Simulation summary

When GaSb3Se3Te3 (Pm) is calculated with revTPSS (remark: doubtful: it includes the strain energy of another functional's geometry), the E_form is -0.21 eV atom⁻¹.

When ZrPtIn (P-62m) is calculated with HSE, the calculated band gap is 0.00 eV.

We ran LDA on ZnTe (P6422) (+2.4% biaxial strain in the (11-20) plane) (remark: without LO-TO splitting) and found that its ω_max(Γ) is 193 cm-1. Experimentally, unstrained ZnTe (zinc blende, F-43m) has a highest zone-centre phonon of 177 cm⁻¹ (single crystal, 300 K, off-resonance Raman).

We ran GGA-PBEsol on ZnAgCu (I4mm, no. 107) (remark: without LO-TO splitting) and found that its ω_max(Γ) is 196 cm-1.

When Al4P2AsSb (Amm2) (-1.5% biaxial strain in the (001) plane) is calculated with LDA, the calculated smallest valence-to-conduction band gap at the same k-point is 0.534 eV.

When RbTlInNbTe4 (I222, no. 23) is calculated with LAK, the calculated band gap is 1.21 eV.

When V3Mo3Sn2 (R32) is calculated with GGA-PBEsol, the lowest zone-centre optic mode frequency (negative when imaginary) is 105.3 cm-1, the ab-plane electron-phonon resistivity at 300 K is 54.15 μΩ·cm, the phonon-limited resistivity along the c axis at 300 K is 50.33 μΩ·cm, the λ_ep is 0.371 and the conduction-electron mean free path at 300 K is 3.984 nm.

We ran BEEF-vdW on Sr5SeS3Te (Cm, no. 8) and found that its E_form is -2.12 eV atom⁻¹.

When InAuNiSn (P3m1, no. 156) (+1.5% isotropic strain within the (11-20) plane) is calculated with optB88-vdW, the mean atomic volume is 20.4 Å^3/atom.

We ran r²SCAN on LuSc3N2O3 (Cm, no. 8) and found that its average electron effective mass is 1.12 m₀.

We ran PET-OMAD-S (machine-learned potential) on WSe2O (P4/mmm, no. 123) (remark: doubtful: the cell and its end members may not have kept one structure) and found that its mixing energy relative to WO3 and WSe3 in the Pm-3m structure is -51.32 meV/atom.

We ran B1WC on MgCdAs4 (F222, no. 22) and found that its calculated band gap is 1.61 eV.

When cubic BaFeO3 (Pm-3m, no. 221) is calculated with LAK, the magnetic moment per atom is 0.80 μ_B/atom. As measured, it has a saturation moment per atom of 0.7 μB (cubic perovskite, powder, in a saturating field, magnetisation).

When 15R-ZnS (R3m, no. 160) (+1.5% isotropic strain within the (0001) plane) is calculated with GGA-PBEsol, the mean atomic volume is 19.6 Å^3/atom. Experimentally, unstrained ZnS (15-layer polytype, R3m) has a volume of 19.85 Å³/atom (diffraction).

We ran GGA-PBEsol on MoNiCu (I4mm) and found that its mean density of states in a window of roughly ±0.2 eV centred on E_F is 0.669 states/eV per atom, its average band velocity magnitude at E_F is 4.498 10⁵ m/s, its Hill shear modulus is 98.23 GPa, its Young's modulus (Voigt–Reuss–Hill average) is 257.1 GPa, its elastic stiffness constant C11 is 377.0 GPa and its elastic stiffness constant C12 is 136.2 GPa.

We ran HSE on Fe2CoGe (P4/mmm, no. 123) (remark: doubtful) and found that its mean atomic volume is 12.8 Å^3/atom.

We ran r²SCAN on FeTaO4 (I-4m2, no. 119) (-3.6% isotropic strain within the (001) plane) and found that its magnetic moment per atom is 0.00 μ_B/atom.

When Cs2HgGeCl6 (Fm-3m, no. 225) is calculated with mBJ, the reciprocal of the direction-averaged inverse hole effective mass is 0.575 m₀.

When SrLuCuS3 (Cmcm, no. 63) is calculated with HSE, the density ρ is 5.498 g/cc, the average nearest-neighbor distance is 2.506 Å, the a-axis length is 3.906 Å, the unit cell dimension b is 13.00 Å, the lattice constant c is 10.05 Å and the average nearest-neighbor distance for sulfur atoms is 2.343 Å. In the lab, it shows a = 3.91, b = 12.942, c = 10.019 Å (polycrystal, powder X-ray diffraction, on the paper's own axes).

We ran GGA-PBEsol on Cd2Hg2SeTe3 (R3m, no. 160) (remark: without LO-TO splitting) and found that its ω_max(Γ) is 177 cm-1.

When MgMnSn (P4/nmm, no. 129) is calculated with HSE, the mean atomic volume is 22.1 Å^3/atom.

We ran N12 on Sr2ScNbO6 (R-3, no. 148) (remark: doubtful: it includes the strain energy of another functional's geometry) and found that its E_form is -3.08 eV atom⁻¹.

We ran r²SCAN on Hf3Zr3Rh4Cu2 (I4/mmm, no. 139) and found that its mean atomic volume is 17.3 Å^3/atom.

When V2Nb2MoWP6 (R3, no. 146) is calculated with MACE-MPA-0 (machine-learned potential), the E_form is -0.77 eV atom⁻¹.

We ran r2SCAN+SOC on TaMo5 (P-1, no. 2) and found that its mean atomic volume is 16.0 Å^3/atom.

When Sn2Ge7Si3 (P3m1) is calculated with GFN1-xTB (tight binding), the mean atomic volume is 24.8 Å^3/atom.

When tetragonal YNbO4 (I41/a) is calculated with HSE12s, the calculated band gap is 5.70 eV. When YNbO4 (monoclinic fergusonite, C2/c) is measured, the band gap is 4.55 eV (powder, UV-vis diffuse reflectance).

We ran GGA-PBEsol on YPd2Al3 (P6/mmm, no. 191) (fixed YCu2Al3 cell) and found that its ρ_0λ along c is 11.52 10⁻¹⁶ Ω m².

When Pd3FeAg2 (P4/mmm, no. 123) is calculated with MS-B86bl, the mean atomic volume is 15.3 Å^3/atom.

When WSi3C4 (Amm2) is calculated with LDA, the calculated band gap is 0.00 eV.

When Zn4SbPN6 (Cm, no. 8) is calculated with MACE-MPA-0 (machine-learned potential), the mean atomic volume is 12.1 Å^3/atom.

When Pb4GeSn3 (P2, no. 3) is calculated with HSE, the lowest zone-centre optic mode frequency (negative when imaginary) is 10.74 cm-1.